Calculated properties

According to r2SCAN+rVV10, TiBe₂ZnGe₂ (#99) has an average volume per atom of 13.7 A^3/atom.

At the HSE06 level, CdF2 (P-3m1) shows a calculated lowest direct bandgap of 5.33 eV. Experimentally, CdF2 (Fm-3m) has a smallest direct gap of 8.7 eV.

At the r²SCAN level, YZr₅Pb₂Se (#38) shows a bulk modulus of 103 GPa.

According to r²SCAN, LiNiSb (F-43m) has an enthalpy of formation of -0.36 eV per atom.